Calculated properties

- germanium oxide in Pnma: r2SCAN V/N 12.1 A^3/atom [observed: GeO2 (P42/mnm): volume = 9.21 Å³/atom (diffraction)]
- Pd2Au2MoTe5 in C2/m: r2SCAN+rVV10 mass per unit volume 9.74 g/cm3, E<sub>hull</sub> (compound itself excluded from the hull) 205 meV atom⁻¹, E<sub>coh</sub> 3.57 eV per atom, density of states at the Fermi level 0.44 per eV per atom
- NiAlGe<sub>2</sub> in Cmmm: r2SCAN V/N 17.5 A^3/atom
- Na<sub>2</sub>Mg<sub>3</sub>Pb<sub>2</sub> in P4<sub>2</sub>/mcm, (101) slab: r2SCAN surface formation energy 0.46 J m-2